DFT results

Q: What does r2SCAN+D3(BJ) give for antimony at the silicon position in SiS2 (P21/c, No. 14) (site fraction 1/12)?
A: The a is 6.332 Å, the lattice parameter b is 7.761 Å, the c is 5.930 Å, the average nearest-neighbor distance at the 4-coordinate dopant site is 2.481 Å and the change in cell volume per atom is 3.119 %.

Q: What does HSE06 give for tellurium at the chlorine position (site 2 of 3) in Cs5Nb2S4Cl9 (Immm, No. 71) (site fraction 1/18)?
A: The a is 7.426 Å, the lattice parameter b is 10.68 Å, the c is 16.59 Å and the change in cell volume per atom is 1.775 %.

Task: estimate the HSE06 result for chlorine at the carbon position in Al4CO4 (Cmc21, No. 36) (site fraction 1/4).
Answer: a 5.676 Å, lattice parameter b 8.676 Å, c 9.325 Å, average nearest-neighbor distance at the 4-coordinate dopant site 2.498 Å and change in cell volume per atom 2.814 %

Q: What does r²SCAN give for D019 Fe3Sn (P63/mmc, No. 194)?
A: The a is 5.484 Å and the c is 4.349 Å.
When Fe3Sn (P63/mmc) is measured, a = 5.46, c = 4.36 Å (DO19).

Task: estimate the r²SCAN result for lanthanum at the zirconium position in ZrS (P4/nmm, No. 129) (site fraction 1/16).
Answer: a 3.649 Å, c 5.535 Å, average nearest-neighbor distance at the 6-coordinate dopant site 2.788 Å and change in cell volume per atom 2.455 %

Task: estimate the r2SCAN+D3(BJ) result for TiPt2S5Se (P3m1).
Answer: a 3.525 Å and c 16.24 Å

Task: estimate the r²SCAN result for yttrium at the tin position in A15 Mo3Sn (Pm-3n, No. 223) (site fraction 1/8).
Answer: a 5.114 Å, average nearest-neighbor distance at the 12-coordinate dopant site 2.911 Å and change in cell volume per atom 1.226 %

Task: estimate the r²SCAN result for ordered Hf0.25Zr0.75O2 (I-42m, No. 121).
Answer: a 5.081 Å and c 10.43 Å

Q: What does r²SCAN give for bismuth at the arsenic position in Sc4Sb2AsTe (P2/m, No. 10) (site fraction 1/4)?
A: The a is 7.122 Å, the lattice parameter b is 4.106 Å, the c is 7.125 Å, the average nearest-neighbor distance at the 6-coordinate dopant site is 2.978 Å and the change in cell volume per atom is 1.747 %.

Task: estimate the PBEsol result for Si substituting for B in Ba2MgB2O6 (R-3m) (25% Si).
Answer: a 5.437 Å, c 16.09 Å, average nearest-neighbor distance at the 3-coordinate dopant site 1.618 Å and change in cell volume per atom 2.428 %

Task: estimate the r²SCAN result for platinum at the rhodium position (9-fold site) in Rh2Al5 (P63/mmc, No. 194) (site fraction 1/8).
Answer: a 7.934 Å, c 7.817 Å, average nearest-neighbor distance at the 9-coordinate dopant site 2.550 Å and change in cell volume per atom 0.659 %

Q: What does HSE06 give for CsGaSe2 (C2/c, No. 15)?
A: The a is 7.935 Å, the lattice parameter b is 12.71 Å, the c is 6.212 Å, the ρ_calc is 4.157 g/cm3, the average nearest-neighbor distance is 2.775 Å and the interaxial angle β in the conventional cell is 113.2 °.
In experiments on it, a = 7.651, b = 12.552, c = 6.17 Å (295 K, powder X-ray diffraction, on the paper's own axes).

Task: estimate the HSE06 result for tin at the titanium position in MnTiVSe4 (P1, No. 1) (site fraction 1/4).
Answer: a 7.154 Å, lattice parameter b 7.355 Å, c 7.423 Å, average nearest-neighbor distance at the 6-coordinate dopant site 2.691 Å and change in cell volume per atom 2.995 %

Q: What does r2SCAN+rVV10 give for vanadium at the niobium position (site 1 of 2) in triclinic NbS3 (site fraction 1/8)?
A: The a is 4.979 Å, the lattice parameter b is 6.725 Å, the c is 9.159 Å, the average nearest-neighbor distance at the 8-coordinate dopant site is 2.479 Å and the change in cell volume per atom is -1.040 %.

Q: What does r²SCAN give for silver at the cadmium position in ordered Cd0.2Zn0.8Se0.2Te0.8 (Cm, No. 8) (site fraction 1/5)?
A: The a is 7.484 Å, the lattice parameter b is 21.50 Å, the c is 4.319 Å, the average nearest-neighbor distance at the 4-coordinate dopant site is 2.702 Å and the change in cell volume per atom is -0.493 %.

Task: estimate the HSE06 result for tungsten at the indium position in thortveitite-type In2Si2O7 (site fraction 1/6).
Answer: a 6.633 Å, lattice parameter b 8.654 Å, c 4.678 Å, average nearest-neighbor distance at the 6-coordinate dopant site 2.125 Å and change in cell volume per atom -0.543 %